First-principles data

Crystal & Symmetry & Case & experimental value & Method & Atomic volume [Å3/atom] \\
\hline
monoclinic C₄H₁₂Al₂B₁₂Cl₁₂ & #14 & - & volume 15.47 Å³/atom (100 K, diffraction) & rVV10 & 15.0 \\
tetragonal SnTaTi₂ & #131 & (001) biaxial strain, ε = +1% & - & HSE06 hybrid DFT & 18.2 \\
rhombohedral Al₇P₄Sb₃ & #146 & - & - & DFT (PBEsol) & 23.8 \\
rhombohedral NiCoW₂Si₂ & #166 & - & - & MACE-MPA-0 (machine-learned potential) & 14.7 \\
tetragonal CoB & #141 & (001) biaxial strain, ε = -0.5% & unstrained CoB (Pnma): volume 7.86 Å³/atom (diffraction) & r2SCAN meta-GGA & 7.6 \\
orthorhombic Ni₄Zr₃Ge₂Si₂ & #71 & (010) biaxial strain, ε = +2% & - & r2SCAN meta-GGA & 14.9 \\
Sn2FeTe2F2 & P-4m2 & - & - & SevenNet-l3i5 (machine-learned potential) & 20.1 \\
PS & C2/m & - & PS (C2/c): volume 23.57 Å³/atom (diffraction) & HSE06+D3(BJ) & 21.0 \\
tetragonal Zn₃Pt₄Mg & #139 & - & - & DFT (PBEsol) & 14.3 \\
monoclinic Ag₂Te₂S & #12 & uniaxially strained by +1.5% along [010] & - & DFT (PBEsol) & 26.1 \\
hexagonal Al₂Cu₃Sr & #191 & - & - & MS-PBEl & 17.4 \\
monoclinic VMgI₄ & #10 & - & - & BEEF-vdW & 36.6 \\